DFT results

Q: What does r2SCAN give for triclinic Ge$_{3}$Se$_{4}$O$_{2}$ (P1, No. 1) (+2.4% isotropic strain within the (010) plane) (remark: without LO-TO splitting)?
A: The highest-frequency Γ mode without LO–TO splitting is 786 cm⁻¹.

Task: estimate the PBEsol result for rhombohedral MgSrSe$_{2}$ (R$\bar{3}$m, No. 166) (remark: without LO-TO splitting).
Answer: highest-frequency Γ mode without LO–TO splitting 253 cm⁻¹

Task: estimate the r2SCAN result for rhombohedral ordered Zn$_{0.25}$Mg$_{0.75}$S$_{0.75}$Se$_{0.25}$ (R3m, No. 160) (remark: without LO-TO splitting).
Answer: highest-frequency Γ mode without LO–TO splitting 397 cm⁻¹

Q: What does r2SCAN give for MgCdS2 (P3m1) (-3% uniaxial strain along [1-100]) (remark: without LO-TO splitting)?
A: The highest-frequency Γ mode without LO–TO splitting is 338 cm⁻¹.

Q: What does MACE-MPA-0 (machine-learned potential) give for tetragonal Sn$_{2}$ZnY (P4/nmm, No. 129) (+0.5% isotropic strain within the (001) plane) (remark: without LO-TO splitting)?
A: The highest-frequency Γ mode without LO–TO splitting is 166 cm⁻¹.

Q: What does PET-OMAD-S (machine-learned potential) give for trigonal Al$_{5}$InAs$_{4}$Sb$_{2}$ (P3m1, No. 156) (remark: without LO-TO splitting)?
A: The highest-frequency Γ mode without LO–TO splitting is 354 cm⁻¹.

Task: estimate the PBEsol result for C15 Co$_{2}$Nb (Fd$\bar{3}$m, No. 227) (remark: without LO-TO splitting).
Answer: highest-frequency Γ mode without LO–TO splitting 367 cm⁻¹

Task: estimate the r2SCAN result for rhombohedral Zn$_{3}$Ba$_{3}$AsP$_{2}$H$_{3}$ (R3, No. 146) (remark: without LO-TO splitting).
Answer: highest-frequency Γ mode without LO–TO splitting 1181 cm⁻¹

Q: What does r2SCAN give for tetragonal MgRb$_{2}$I$_{4}$ (I4/mmm, No. 139) (remark: without LO-TO splitting)?
A: The highest-frequency Γ mode without LO–TO splitting is 172 cm⁻¹.

Q: What does HSE06 give for tetragonal Al$_{4}$NP$_{2}$As (P$\bar{4}$m2, No. 115) (remark: without LO-TO splitting)?
A: The highest-frequency Γ mode without LO–TO splitting is 533 cm⁻¹.

Q: What does HISS give for tetragonal Al$_{2}$ZnSe$_{4}$ (I$\bar{4}$2m, No. 121) (+2% equibiaxial strain in (110), other strain components zero) (remark: without LO-TO splitting)?
A: The highest-frequency Γ mode without LO–TO splitting is 413 cm⁻¹.

Q: What does HSE06 give for tetragonal InAu$_{2}$Hf (P4/mmm, No. 123) (remark: without LO-TO splitting)?
A: The highest-frequency Γ mode without LO–TO splitting is 136 cm⁻¹.

Q: What does PET-OMat-S (machine-learned potential) give for B2 RhAl (Pm-3m) (-2% biaxial strain in the (111) plane) (remark: without LO-TO splitting)?
A: The highest-frequency Γ mode without LO–TO splitting is 305 cm⁻¹.

Task: estimate the PET-OMat-S (machine-learned potential) result for tetragonal RuLa$_{2}$Ca (P4/mmm, No. 123) (remark: without LO-TO splitting).
Answer: highest-frequency Γ mode without LO–TO splitting 132 cm⁻¹

When SrS2 (C2/c) is measured, the highest zone-centre phonon is 474 cm⁻¹ (nanostructure, Raman).
Task: estimate the r2SCAN result for tetragonal SrS$_{2}$ (I4/mcm, No. 140) (under 3 GPa) (remark: without LO-TO splitting).
Answer: highest-frequency Γ mode without LO–TO splitting 502 cm⁻¹

Q: What does MACE-MPA-0 (machine-learned potential) give for hexagonal Ag$_{3}$Ti (P6$_{3}$/mmc, No. 194) (-2% isotropic strain within the (0001) plane) (remark: without LO-TO splitting)?
A: The highest-frequency Γ mode without LO–TO splitting is 194 cm⁻¹.

Q: What does HSE06 give for tetragonal Mn$_{2}$B (I4/mcm, No. 140) (-1% isotropic strain within the (100) plane) (remark: without LO-TO splitting)?
A: The highest-frequency Γ mode without LO–TO splitting is 651 cm⁻¹.

Q: What does PBEsol give for trigonal Pb$_{2}$SrTe$_{3}$ (P$\bar{3}$m1, No. 164) (remark: without LO-TO splitting)?
A: The highest-frequency Γ mode without LO–TO splitting is 136 cm⁻¹.

Q: What does r2SCAN give for orthorhombic GaNi$_{2}$Cu$_{2}$Zr (Imm2, No. 44) (-0.5% isotropic strain within the (001) plane) (remark: without LO-TO splitting)?
A: The highest-frequency Γ mode without LO–TO splitting is 370 cm⁻¹.

Q: What does r2SCAN give for tetragonal Al$_{2}$VZr (I4/mmm, No. 139) (same cell size and shape as TiVAl$_{2}$) (remark: without LO-TO splitting)?
A: The highest-frequency Γ mode without LO–TO splitting is 375 cm⁻¹.

Task: estimate the PBEsol result for famatinite-type In$_{0.75}$Ga$_{0.25}$As (remark: without LO-TO splitting).
Answer: highest-frequency Γ mode without LO–TO splitting 242 cm⁻¹

Task: estimate the HSE06 result for tetragonal Ir$_{2}$CaSiP (I4mm, No. 107) (remark: without LO-TO splitting).
Answer: highest-frequency Γ mode without LO–TO splitting 487 cm⁻¹

Measurements on GaAs (P63mc) find a highest zone-centre phonon of 267 cm⁻¹ (nanostructure, Raman scattering at room temperature).
Task: estimate the HSE06 result for wurtzite GaAs (-1.5% isotropic strain within the (11$\bar{2}$0) plane) (remark: without LO-TO splitting).
Answer: highest-frequency Γ mode without LO–TO splitting 275 cm⁻¹

Task: estimate the PBEsol result for trigonal ZnLiRbF$_{6}$ (P312, No. 149) (+1.5% [0001] uniaxial strain) (remark: without LO-TO splitting).
Answer: highest-frequency Γ mode without LO–TO splitting 462 cm⁻¹

Q: What does SevenNet-l3i5 (machine-learned potential) give for KRbCu2ZrTe4 (P2) (remark: without LO-TO splitting)?
A: The highest-frequency Γ mode without LO–TO splitting is 214 cm⁻¹.

Task: estimate the MACE-MPA-0 (machine-learned potential) result for CaCuCN (P4/nmm) (remark: without LO-TO splitting).
Answer: highest-frequency Γ mode without LO–TO splitting 1391 cm⁻¹

Q: What does PBEsol give for tetragonal ZnCd$_{3}$Ca (I4mm, No. 107) (remark: without LO-TO splitting)?
A: The highest-frequency Γ mode without LO–TO splitting is 197 cm⁻¹.

Task: estimate the PBEsol result for tetragonal InGaBaS$_{4}$ (P4/nbm, No. 125) (remark: without LO-TO splitting).
Answer: highest-frequency Γ mode without LO–TO splitting 363 cm⁻¹

Q: What does PET-MAD-S 1.6 (machine-learned potential) give for monoclinic ordered LaYP$_{0.5}$Sb$_{0.5}$Bi (P2/m, No. 10) (+2.4% isotropic strain within the (100) plane) (remark: without LO-TO splitting)?
A: The highest-frequency Γ mode without LO–TO splitting is 200 cm⁻¹.

Task: estimate the HSE06+D3(BJ) result for monoclinic Lu$_{2}$YF$_{3}$Br$_{6}$ (C2/m, No. 12) (-0.5% [001] uniaxial strain) (remark: without LO-TO splitting).
Answer: highest-frequency Γ mode without LO–TO splitting 524 cm⁻¹

Q: What does MACE-MPA-0 (machine-learned potential) give for trigonal Al$_{8}$LaMg$_{3}$ (P3m1, No. 156) (remark: without LO-TO splitting)?
A: The highest-frequency Γ mode without LO–TO splitting is 338 cm⁻¹.

Q: What does r2SCAN give for trigonal ordered Hg$_{0.25}$Cd$_{0.75}$S$_{0.25}$Te$_{0.75}$ (P3m1, No. 156) (remark: without LO-TO splitting)?
A: The highest-frequency Γ mode without LO–TO splitting is 264 cm⁻¹.